Simulation summary

Crystal; Space group; Functional; Remark; Result; expt.
Ba1 Bi2 Ca5 O6 Si1 Sr1; Fmm2; hybrid DFT (HSE06); -; calculated min. direct gap 1.51 eV; -
Ag3 Cr1 F6; R-3c; hybrid DFT (HSE06); -; calculated min. direct gap 3.54 eV; -
thallium gallium diselenide; I4/mcm; hybrid DFT (HSE06); -; calculated min. direct gap 0.93 eV; -
4H-silicon carbide; -; hybrid DFT (HSE06); -; calculated min. direct gap 4.37 eV; SiC (3C, F-43m): smallest direct gap = 6.0 eV (298 K)
Cu1 Hf1 In1 Ir2 Sn2 Ta2; Imm2; hybrid DFT (HSE06); -; "calculated min. direct gap 1.37 eV; calculated E_gap with SO coupling 1.11 eV"; -
Mn2 Nb1 O6 Y1; R3; hybrid DFT (HSE06); -; "calculated min. direct gap 3.63 eV; calculated E_gap with SO coupling 3.60 eV"; -
Ag1 Cs2 S3 Te1 V1; Cc; DFT (r2SCAN); -; "calculated min. direct gap 1.51 eV; calculated E_gap with SO coupling 1.25 eV"; -
Ga1 In1 O8 Zn5; P2/m; hybrid DFT (HSE06); -; calculated min. direct gap 2.76 eV; -
brannerite-type magnesium metavanadate; -; r2SCAN+U; -; calculated min. direct gap 3.04 eV; -
Al2 Hg1 O4; Fd-3m; hybrid DFT (HSE06); -; "calculated min. direct gap 2.92 eV; calculated E_gap with SO coupling 2.84 eV"; -
Ag2 Cd1 Se2 Sn1 Te2; Fmm2; hybrid DFT (HSE06); -; "calculated min. direct gap 0.41 eV; calculated E_gap with SO coupling 0.32 eV"; -
BaPd3O4; Pm-3n; hybrid DFT (HSE06); -; calculated min. direct gap 0.27 eV; -
zinc orthotitanate; Imma; hybrid DFT (HSE06); -; "calculated min. direct gap 3.53 eV; D_calc 5.31 g/cm^3; energy above the convex hull of competing phases 39 meV/atom"; "Zn2TiO4 (cubic inverse spinel, Fd-3m): optical gap = 3.56 eV (direct Tauc plot, phase assigned within multiphase powder, diffuse reflectance Tauc plot); Zn2TiO4 (spinel, Fd-3m): density = 5.12 g/cm³"
Cs1 O5 Sc3; C2/m; r2SCAN+rVV10; -; calculated min. direct gap 4.68 eV; -
B6 Be4 O13; R3m; hybrid DFT (HSE06); -; "calculated min. direct gap 8.67 eV; D_calc 2.94 g/cm^3; energy above the convex hull of competing phases 44 meV/atom"; -
Cd14GeTe16; P1; hybrid DFT (HSE06); -; calculated min. direct gap 1.23 eV; -
HoVO4; I41/amd; hybrid DFT (HSE06); 4f levels left out; calculated min. direct gap 4.49 eV; band gap = 3.79 eV (optical absorption)
SrZn4Se5; P213; hybrid DFT (HSE06); -; calculated min. direct gap 2.47 eV; -
strontium scandate; Cmcm; hybrid DFT (HSE06); -; "calculated min. direct gap 4.60 eV; D_calc 4.57 g/cm^3; energy above the convex hull of competing phases 33 meV/atom"; SrSc2O4 (Pnma): density = 4.59 g/cm³
ordered K1.5Na1.5Be2ZnP3; C2/m; hybrid DFT (HSE06); -; calculated min. direct gap 2.17 eV; -
O6 Ra4 Ti1; Amm2; hybrid DFT (HSE06); -; calculated min. direct gap 3.38 eV; -
F1 O5 Ra2 Sc1 Zr1; P4mm; hybrid DFT (HSE06); -; "calculated min. direct gap 4.59 eV; D_calc 7.55 g/cm^3; energy above the convex hull of competing phases 39 meV/atom"; -
Li1 Mg1 O4 V1; Cmcm; hybrid DFT (HSE06); -; calculated min. direct gap 5.20 eV; band gap = 3.43 eV (powder, UV-Vis diffuse reflectance)
tungsten dioxide; P63/mmc; r2SCAN+rVV10; -; calculated min. direct gap 1.77 eV; -